DFT results

When orthorhombic B4Cr2Mn in Immm is calculated with DFT (r2SCAN), the V/N is 8.2 Å³ per atom. We ran hybrid DFT (HSE06) on cubic F3InMg in Pm-3m and found that its calculated bandgap is 3.70 eV. We ran DFT (PBE) on monoclinic C5N10Sc2Zn2 in C2/m and found that its calculated smallest valence-to-conduction band separation at the same k-point is 2.73 eV. When tetragonal BaBiGaSn in I4/mmm is calculated with DFT (r2SCAN), the net magnetization is 0.00 μ_B/atom. We ran a learned potential, on a structure that the potential relaxed and DFT didn't on tetragonal ClF2OOs in P4_2/mnm and found that its volume after relaxation with a machine-learning interatomic potential instead of DFT is 16.69 Å³ per atom, its MLIP formation energy (MLIP-relaxed structure, no DFT relaxation) is -1.128 eV atom⁻¹ and its ML-potential decomposition energy (negative if stable, structure relaxed by the potential and not by DFT) is 90 meV/atom. We ran r²SCAN+rVV10 on tetragonal O2Si in I4/mcm and found that its D_calc is 2.70 g/cc, its energy relative to competing phases is 445 meV/atom and its E_coh is 6.12 eV atom⁻¹. In experiments on O2Si (phase not stated), the density is 2.65 g/cm³ (crystalline). In experiments on O2Si (α-quartz, P3121), the cohesive energy is 6.41 eV per atom. When scheelite-type O4PbW is calculated with an optimally tuned hybrid with spin-orbit coupling, the calculated bandgap is 4.82 eV. Experiment gives it an optical gap of 4.3 eV (exciton peak from polarized reflectivity). We ran r²SCANh on Li5Lu5Mg2O12 in F222 and found that its formation enthalpy is -3.12 eV atom⁻¹. When CsK3Pd2H4 in P4/mmm is calculated with hybrid DFT (HSE06), the calculated smallest valence-to-conduction band separation at the same k-point is 1.44 eV. When hexagonal NbS2Ti in P-6m2 is calculated with DFT (r2SCAN), the V/N is 15.2 Å³ per atom. When rhombohedral MnO3Pt in R-3 is calculated with DFT (r2SCAN), the V/N is 11.3 Å³ per atom. When tetragonal F2KMnO in I4/mcm is calculated with DFT (r2SCAN), the maximum local magnetic moment is 3.10 μB, the J_s is 0.00 T and the energy of the lowest non-ferromagnetic order relative to the ferromagnetic state is -141 meV per magnetic atom. When orthorhombic C2NiTa2 in Immm is calculated with DFT (r2SCAN), the net magnetization is 0.00 μ_B/atom. We ran HSE06+D3 on CuBr in Cmme and found that its calculated bandgap is 3.27 eV. As measured, CuBr (F-43m) has a band gap of 3.08 eV. When orthorhombic CrErO3 is calculated with r²SCAN+U, the V/N is 10.7 Å³ per atom. Experimentally, it has a volume of 10.83 Å³/atom (diffraction). When tetragonal HMn4Ti4 in P4/mmm is calculated with DFT (r2SCAN), the V/N is 13.0 Å³ per atom. When tetragonal AsBa2Sb3Zn2 in I4mm is calculated with r²SCAN+rVV10, the net magnetization is 0.00 μ_B/atom. We ran DFT (r2SCAN) on Rb2SeF6 in Fm-3m and found that its formation enthalpy is -2.38 eV atom⁻¹. When nitratine (NNaO3) is calculated with DFT (PBE), the rigidity modulus is 12.8 GPa and the elastic modulus is 33 GPa. When it is measured, the shear modulus is 12 GPa (nitratine, single crystal, 298 K, isotropic average). When orthorhombic BaCoO6Si2 in Fdd2 is calculated with r²SCAN+U (remark: the magnetic order is undecided), the maximum local magnetic moment is 2.48 μB, the J_s is 0.22 T and the energy of the lowest non-ferromagnetic order relative to the ferromagnetic state is 0.0 meV per magnetic atom. When tetragonal LiMn2N2Na in P4mm is calculated with r²SCAN+rVV10, the V/N is 11.6 Å³ per atom. When Heusler GaRu2V is calculated with DFT (r2SCAN), the D_calc is 10.06 g/cc, the energy relative to competing phases is -146 meV/atom, the E_coh is 5.58 eV atom⁻¹ and the density of states at the Fermi level is 0.13 per eV per atom. When hexagonal CaSbZn in P-6m2 is calculated with DFT (r2SCAN), the D_calc is 5.01 g/cc, the E_coh is 2.77 eV atom⁻¹ and the density of states at the Fermi level is 0.095 per eV per atom. When monoclinic Cr3MoO8 in P2 is calculated with r²SCAN+U, the V/N is 10.0 Å³ per atom. When YbPt in Cmcm is calculated with DFT (r2SCAN), the formation enthalpy is -1.20 eV atom⁻¹. We ran r²SCAN+U+rVV10 on RbMnWBr6 in Pmma and found that its net magnetization is 0.00 μ_B/atom. We ran r²SCAN+U on monoclinic MnNb3O6 in C2/m and found that its D_calc is 6.03 g/cc. When monoclinic MnO4Ru in P2_1/c is calculated with r²SCAN+U, the J_s is 0.00 T. When trigonal Ni2O6U in P312 is calculated with r²SCAN+rVV10, the calculated bandgap is 0.14 eV. We ran DFT (r2SCAN) on tetragonal P2PdRhY in I-4m2 and found that its formation enthalpy is -1.06 eV atom⁻¹. When hexagonal C3GaTa2Ti2 in P6_3/mmc is calculated with DFT (r2SCAN), the V/N is 12.4 Å³ per atom. When orthorhombic CuKS4Y2 in Cmcm is calculated with DFT (r2SCAN), the D_calc is 3.73 g/cc, the energy relative to competing phases is -23 meV/atom and the E_coh is 5.03 eV atom⁻¹.